We ran GGA-PBEsol on rock-salt PbS and found that its mean κ_lat (T = 300 K) is 2.003 W/(m K) and its lattice thermal conductivity (κxx + κyy + κzz)/3 at room temperature with one isotope per element is 2.006 W/(m K). Experiment gives PbS (Fm-3m) a thermal conductivity of 2.3 W/(m K) (galena).
When ordered AlAs0.25P0.75 in P-43m is calculated with PBE0 (remark: doubtful: it includes the strain energy of another functional's geometry), the mixing energy relative to AlAs and AlP in the F-43m structure is 6.554 meV atom⁻¹.
We ran GGA-PBEsol on α-LiGaO2 (on the lattice of LiRhO2) and found that its mean NN distance is 2.077 Å and its average nearest-neighbor distance at the 6-coordinate Ga site is 2.045 Å.
When WGeSi in Fdd2 is calculated with LDA, the density of states N(E) averaged over approximately EF ± 0.2 eV is 0.389 states/eV per atom.
We ran GGA-PBEsol on Hf2TaC3 in P-3m1 and found that its ΔEf is -0.95 eV per atom.
When 3C-Ag (-1.5% biaxial strain in the (001) plane) is calculated with GGA-PBEsol (remark: doubtful: the k-mesh, or the interpolation on it, may be too coarse), the ρab (phonon-limited, 300 K) is 1.601 μΩ cm, the phonon-limited resistivity along the c axis at room temperature is 1.612 μΩ cm, the e-ph coupling constant is 0.120 and the electronic mean free path at room temperature is 53.58 nm. Measurements on unstrained Ag (Fm-3m) find a resistivity of 1.62 μΩ cm (bulk), a resistivity of 1.59 μΩ cm (bulk) and an electron–phonon coupling constant of 0.1 (empirical, from tunnelling, Tc and specific heat).
When D022 TiAl3 (at 6 GPa) is calculated with rVV10, the volume per atom is 15.1 Å³ per atom.
When In2AlP2As in P3m1 is calculated with GGA-PBEsol, the conduction-band effective mass is 0.07 m₀.
When Mg2Cd in Fm-3m is calculated with PET-MAD-S 1.6 (machine-learned potential), the volume per atom is 25.4 Å³ per atom.
We ran GGA-PBE on rhombohedral BaTiO3 (+1.5% uniaxial strain along [0001]) and found that its volume per atom is 13.6 Å³ per atom. In the lab, unstrained BaTiO3 (R3m) shows a volume of 12.85 Å³/atom (diffraction).
We ran GGA-PBEsol on MgNiP in F-43m and found that its C44 is 37.56 GPa, its ν_VRH is 0.344, its polycrystalline longitudinal sound velocity is 6.219 km s⁻¹, its polycrystalline transverse sound velocity is 3.033 km s⁻¹ and its elastic Debye temperature θD is 418.6 K.
We ran GW (G₀W₀@PBE) on 2H-SnS2 (-2.25% uniaxial strain along [1-100]) (remark: doubtful: the step to a band edge, which was taken from another method's bands, may not hold here) and found that its calculated energy gap is 1.89 eV. When SnS2 (P-3m1) is measured, the band gap is 2.2 eV (n-type).
We ran LDA on zincite (ZnO) (-2.25% biaxial strain in the (0001) plane, other dimensions held) and found that its conduction-band effective mass is 0.16 m₀. Experiment gives unstrained ZnO (hexagonal (C6v), P63mc) an electron mass of 0.28 m_e (single crystal).
We ran GGA-PBE on CdS in Cmc2_1 and found that its conduction-band effective mass is 0.12 m₀. Experiment gives CdS (hexagonal, P63mc) an electron mass of 0.21 m_e.
When fcc Ir in Fm-3m (+3.6% shear strain between [001] and [110]) is calculated with SevenNet-l3i5 (machine-learned potential), the elastic strain energy is 9.563 meV atom⁻¹ and the shear stress is 5.849 GPa.
When Ba2N in R-3m (+3% biaxial strain in the (0001) plane) is calculated with GGA-PBEsol, the strain perpendicular to the (0001) plane is -0.929 %.